Simulation summary

DFT (r2SCAN) predicts that In2GaAlP4 in Cm has a mean distance from the P site to its 4 nearest neighbours of 2.465 Å.
PET-MAD-S 1.6 (machine-learned potential) gives La4N2S3 in C2/c (+1.5% uniaxial strain along [010]) an energy relative to the unstrained cell of 1.561 meV/atom and a uniaxial stress, positive in tension of 1.405 GPa.
r²SCAN+D4 gives ordered Ba₀.₂₅Sr₀.₂₅Ca₀.₅AuAg in C2/m, monoclinic (remark: doubtful: it includes the strain energy of another functional's geometry) an energy of mixing from BaCaAu2Ag2 and SrCaAu2Ag2 in the P-3m1 structure of 2.962 meV/atom.
DFT (PBEsol) predicts that MoNb₂HfC₄ in P2/m, monoclinic has a density of states within about 0.2 eV of the Fermi level of 0.340 states/eV per atom, a shear modulus (Hill average) of 212.2 GPa, a Young's modulus (Hill average) of 518.6 GPa, a Poisson's ratio (Hill average) of 0.222, a longitudinal speed of sound in a polycrystal of 7.882 km/s and a transverse speed of sound in a polycrystal of 4.712 km/s.
HISS predicts that Zn₂MgSe₂Te in Cm, monoclinic has a volume of 25.9 Å³ per atom.
hybrid DFT (HSE06) predicts that GaAgSc₂ in Fm3̄m, cubic has a calculated band gap of 0.00 eV.
PET-MAD-S 1.6 (machine-learned potential) gives SnCd2SSe2 in P3m1 a volume of 23.4 Å³ per atom.
MACE-MPA-0 (machine-learned potential) gives AlVTi₂C₂ in P3m1, trigonal (remark: without LO-TO splitting) a highest zone-center phonon frequency of 658 cm⁻¹.
r²SCAN+D3(BJ)-ATM gives TaScSr₂O₆ in P4/mmm, tetragonal (remark: doubtful) a hole mass (harmonic mean over directions) of 0.791 m_e.
DFT (PBEsol) gives Sc2SnSe in R-3m a density of states within about 0.2 eV of the Fermi level of 0.705 states/eV per atom, a mean Fermi velocity of 3.175 10⁵ m/s, a shear modulus (Hill average) of 18.72 GPa, a Young's modulus (Hill average) of 52.01 GPa, an elastic constant C11 of 94.10 GPa and an elastic constant C12 of 58.15 GPa.
DFT (PBEsol) gives Ni₅Hf in Cmmm, orthorhombic (in the unit cell of HfPd₅) a net magnetic moment of 0.07 μB per atom.
DFT (PBEsol) predicts that AgSrAsO₄ in Cmcm, orthorhombic has a formation energy of -1.66 eV per atom.
DFT (PBEsol) predicts that PdTa₆Sb in Pm3̄, cubic has a density of states within about 0.2 eV of the Fermi level of 1.431 states/eV per atom.
DFT (PBEsol) gives Pt2Ni2CuRu3 in Fmmm a longest distance from Ru to its first shell of neighbours of 2.659 Å.
DFT (r2SCAN) gives Sc₄GeO₈ in C2/m, monoclinic (in the unit cell of Ga₄GeO₈) a lowest optical phonon at the zone centre (negative if imaginary) of 128.1 cm⁻¹, a mean electronic relative permittivity of 4.163 and a long-wavelength refractive index (mean over directions) of 2.041.
DFT (LDA) gives ZnNi₂CaSr in Imm2, orthorhombic (in the unit cell of SrCaPd₂Zn) a calculated band gap of 0.00 eV.
DFT (r2SCAN) predicts that PbSO in P2₁2₁2, orthorhombic has a volume of 21.5 Å³ per atom.
MACE-MPA-0 (machine-learned potential) predicts that TaSc₆O₁₂ in R3̄, rhombohedral has a formation energy of -3.48 eV per atom.
DFT (PBEsol) gives Co₂SrGe₂ in I4/mmm, tetragonal a density of states within about 0.2 eV of the Fermi level of 0.475 states/eV per atom.
PET-MAD-S 1.6 (machine-learned potential) predicts that AgCsPo in P4/nmm, tetragonal ((001) biaxial strain, ε = +3%) (remark: without LO-TO splitting) has a highest zone-center phonon frequency of 82 cm⁻¹.
DFT (r2SCAN) predicts that Cu₂Sr in P6/mmm, hexagonal has a volume of 22.1 Å³ per atom.
PET-OMAD-S (machine-learned potential) predicts that ordered K₀.₅Li₀.₅GaS₂ in I4̄, tetragonal has a shear modulus (Hill average) of 11.95 GPa, a Young's modulus (Hill average) of 31.77 GPa, an elastic constant C11 of 68.90 GPa, an elastic constant C12 of 27.01 GPa, an elastic constant C13 of 26.28 GPa and an elastic constant C33 of 26.05 GPa.
WC gives BiCaS₂Br in C2/m, monoclinic (+3% biaxial strain parallel to (010), zero out-of-plane strain) a calculated smallest direct gap of 2.132 eV.
DFT (PBEsol) gives delafossite silver indium oxide (ε_[112̄0] = -1%, uniaxial) (remark: without LO-TO splitting) a highest zone-center phonon frequency of 603 cm⁻¹. Measurements on unstrained AgInO2 (3-layer polytype, R-3m) find a highest zone-centre phonon of 614 cm⁻¹ (powder, Raman).
DFT (r2SCAN) predicts that TaRhAgCu in F-43m has a density of states within about 0.2 eV of the Fermi level of 0.890 states/eV per atom and a mean Fermi velocity of 2.873 10⁵ m/s.
DFT (r2SCAN) predicts that MgSnZn2Te4 in I-4 (on the lattice of CdSnZn2Te4) has a mean distance to the nearest neighbour of 2.741 Å and a mean distance from the Mg site to its 4 nearest neighbours of 2.837 Å.
MS1 predicts that MnSr₂O₂Cl₂ in I4/mmm, tetragonal has a net magnetic moment of 0.71 μB per atom.
WC gives B2 ZnZr (remark: doubtful) a mean Fermi velocity of 2.939 10⁵ m/s and a Drude plasma energy (mean over directions) of 2.076 eV.
DFT (PBEsol) gives AlZnCuCa in R3m, rhombohedral an elastic constant C13 of 22.26 GPa, an elastic constant C33 of 72.06 GPa, an elastic constant C44 of 21.81 GPa, a Drude plasma energy (mean over directions) of 5.683 eV, a Drude plasma energy (in the basal plane) of 6.355 eV and a Drude plasma energy (along c) of 4.018 eV.
rVV10 predicts that vanadium diselenide (VSe₂) in P6₃/mmc, hexagonal (in the unit cell of VS₂) has a net magnetic moment of 0.26 μB per atom.
evGW0@r²SCAN gives GaMnInF₆ in P312, trigonal ((0001) biaxial strain, ε = -3%) a calculated band gap of 6.49 eV.
RPA@r²SCAN predicts that magnesium selenate (MgSeO₄) in I4̄, tetragonal has a formation energy of -1.57 eV per atom. In experiments on MgSeO4 (phase not stated), the formation enthalpy is -968.51 kJ/mol, or -1.673 eV/atom (298 K).